## Na4SiGeS4O2 [#8]
PBE results
volume: 21 Å³ per atom

## TiNbO4 [Cmmm]
MACE-MPA-0 (machine-learned potential) results
volume: 12 Å³ per atom

## Ni2HfTiO6 [#146]
PBE results
volume: 11 Å³ per atom

## GaB3As4 [#215]
MACE-MPA-0 (machine-learned potential) results
volume: 16 Å³ per atom

## molybdomenite (PbSeO3)
PBE results
volume: 17 Å³ per atom
experimental value: volume 15.93 Å³/atom (diffraction)

## Hf3CN2 [P-3m1]
PBE results
volume: 12 Å³ per atom

## SrSi2 [#164]
PBEsol results
volume: 23 Å³ per atom
experimental value: SrSi2 (P4332): volume 23.26 Å³/atom (diffraction)

## MgZn3Sn2Si2O12 [#146]
PBEsol results
volume: 10 Å³ per atom

## HfZr3O8 [#121]
SevenNet-0 (machine-learned potential) results
volume: 12 Å³ per atom

## In2PBi [R3m]
PBEsol results
volume: 31 Å³ per atom

## Al3P2As [#156]
SevenNet-l3i5 (machine-learned potential) results
volume: 22 Å³ per atom

## Ti6V3WSi6 [#149]
PET-MAD-S 1.6 (machine-learned potential) results
volume: 14 Å³ per atom

## RuCoSi2Sb2 [#160]
PBEsol results
volume: 17 Å³ per atom

## SnSiC2 [#115]
PBE results
volume: 13 Å³ per atom

## Ti2MoAl [#225]
PET-OMat-S (machine-learned potential) results
volume: 16 Å³ per atom

## Th2SeS5 [Pm]
r2SCAN+rVV10 results
volume: 26 Å³ per atom